First-principles data

DFT-PBEsol run on AuIn2Sn2 in Aea2 (remark: doubtful) finished: N(E) within ~0.2 eV of EF = 0.419 states/eV per atom
DFT (LDA) run on ordered Cs₀.₅Rb₀.₅ in P4/mmm, (100) in-plane biaxial strain of +2% finished: N(E) within ~0.2 eV of EF = 1.003 states/eV per atom, mean carrier speed at the Fermi energy = 4.589 10⁵ m/s, E_strained − E_unstrained = 1.311 meV/atom, average in-plane stress (σxx + σyy)/2 (tensile > 0) = 0.113 GPa
GW (G₀W₀@PBEsol) run on anatase TiO2 in I41/amd finished: computed band gap = 3.62 eV; vs experiment: band gap = 3.2 eV (anatase, bulk value)
DFT-PBEsol run on Co1 Mn1 Pd2 in Pmmm, +2.4% (100) biaxial strain, out-of-plane dimension fixed finished: N(E) within ~0.2 eV of EF = 0.892 states/eV per atom, mean carrier speed at the Fermi energy = 2.969 10⁵ m/s, spin polarization ratio near the Fermi energy = -65.09 %, max. atomic spin moment ms = 3.827 μB
MACE-MPA-0 (machine-learned potential) run on Co3 Pd1 Si4 in R3 finished: modulus of rigidity (Hill average) = 90.12 GPa, E_VRH = 238.3 GPa, elastic stiffness c11 = 346.9 GPa, elastic stiffness c12 = 160.6 GPa, elastic stiffness c13 = 156.7 GPa, elastic stiffness c33 = 369.5 GPa
DFT-r2SCAN run on Hf1 Se4 Sn1 in P4/mmm, pressurized to 1 GPa finished: N(E) within ~0.2 eV of EF = 0.540 states/eV per atom
DFT-PBE run on Cd6 S3 Se2 Te1 in Cm finished: CBM effective mass = 0.08 mₑ
GW (G₀W₀@PBE) run on ordered Sn₀.₅Si₀.₅C in P4̄m2 finished: computed minimum direct band gap = 2.604 eV
DFT-r2SCAN run on C4 Nb3 V3 in P4mm, pressurized to 2.5 GPa finished: N(E) within ~0.2 eV of EF = 0.583 states/eV per atom, spin polarization ratio near the Fermi energy = -11.36 %, max. atomic spin moment ms = 0.875 μB
DFT-PBE run on Hf1 N6 Nb5 in P3̄1m finished: mean atomic volume = 11.1 Å^3/atom
CHGNet 0.3.0 (machine-learned potential) run on rutile magnesium fluoride, (001) in-plane biaxial strain of +1.6% finished: mean atomic volume = 11.6 Å^3/atom; vs experiment: unstrained MgF2 (P42/mnm): volume = 10.88 Å³/atom (diffraction)
DFT-PBEsol run on BaO2 in I41/amd finished: total energy with respect to the I4/mmm structure = 1006 meV/atom
rSCAN run on NaCl-type potassium bromide, pressurized to 4 GPa finished: hole conductivity effective mass (directional harmonic mean) = 1.086 mₑ
PBE+D3(BJ) run on Sb₂Se₃ (antimony selenide) in Pnma, -1.5% [010] uniaxial strain finished: E_strained − E_unstrained = 1.267 meV/atom, uniaxial tensile stress (negative in compression) = -1.020 GPa
SevenNet-l3i5 (machine-learned potential) run on Al10 Ta1 W1 in P312, uniaxially strained by +2.4% along [112̄0], zero transverse strain finished: E_strained − E_unstrained = 4.564 meV/atom, uniaxial tensile stress (negative in compression) = 3.699 GPa
rev-vdW-DF2 run on O5 Pb2 W1 Zn1 in P3m1 finished: heat of formation = -1.15 eV atom⁻¹
HSE06@PBE run on C1 O4 Si1 in Cmmm, pressurized to 5 GPa finished: computed band gap = 4.16 eV
SevenNet-l3i5 (machine-learned potential) run on ordered Na₀.₅Li₀.₅Se in P6₃/mmc finished: lowest zone-center optical phonon frequency (negative if imaginary) = 23.40 cm⁻¹
DFT-PBEsol run on O6 Pd1 Sr2 Te1 in I4/m finished: heat of formation = -1.84 eV atom⁻¹
DFT-PBEsol run on face-centered cubic silver finished: mean atomic volume = 16.7 Å^3/atom; vs experiment: volume = 17.06 Å³/atom (diffraction)
r2SCAN+D3(BJ) run on ordered In₀.₂₅Ga₀.₇₅Se₀.₇₅S₀.₂₅ in P3m1, (0001) in-plane biaxial strain of +1% finished: CBM effective mass = 0.17 mₑ
PET-OMat-S (machine-learned potential) run on Fe2 Mn3 Ni5 in P4/mmm, (001) in-plane biaxial strain of +1.5% finished: E_strained − E_unstrained = 3.735 meV/atom, average in-plane stress (σxx + σyy)/2 (tensile > 0) = 3.408 GPa
PET-OMat-S (machine-learned potential) run on Hf1 N7 Nb6 in R3̄m finished: mean atomic volume = 11.2 Å^3/atom
DFT (LDA) run on HgCd5Te6 in Cm finished: hole conductivity effective mass (directional harmonic mean) = 0.091 mₑ
PBE+D3(BJ) run on Nb2S3Se in P3m1 finished: heat of formation = -1.09 eV atom⁻¹
DFT-PBEsol run on O6 Si2 Ti1 in C2, (001) in-plane biaxial strain of +0.8% finished: E_strained − E_unstrained = 0.094 meV/atom, average in-plane stress (σxx + σyy)/2 (tensile > 0) = 0.477 GPa
SevenNet-l3i5 (machine-learned potential) run on Nb1 W3 in Fm3̄m finished: mean atomic volume = 16.7 Å^3/atom
DFT-PBEsol run on Mo1 Pb2 in P6₄22, -2.25% [11̄00] uniaxial strain finished: unit-cell parameter a = 5.351 Å, c lattice constant = 7.593 Å, crystal density = 13.30 g/cc, mean nearest-neighbour (NN) spacing = 2.959 Å, distance from lead to the closest atom in its first coordination shell = 2.956 Å, maximum distance from Pb to its first-shell neighbors = 3.792 Å
HSE06@PBE run on ordered ZnTe₀.₅Se₀.₅ in P4̄m2, (100) in-plane biaxial strain of -0.5% finished: computed minimum direct band gap = 1.698 eV; vs experiment: unstrained ZnTe0.5Se0.5 (alloy, F-43m): band gap = 2.3 eV
MACE-MPA-0+D3(BJ) (machine-learned potential) run on ordered In₀.₅Ga₀.₅AlO₃ in R3 finished: lowest zone-center optical phonon frequency (negative if imaginary) = 155.6 cm⁻¹
DFT-PBEsol run on TaTiSi2 in Cmmm, -3% biaxial strain in the (001) plane finished: maximum distance from Ti to its first-shell neighbors = 2.880 Å, lattice strain Δd/d0 of the (001) planes = 3.138 %
MACE-MPA-0 (machine-learned potential) run on Hf1 K1 La1 O6 Pb1 in F4̄3m finished: lowest zone-center optical phonon frequency (negative if imaginary) = -246.6 cm⁻¹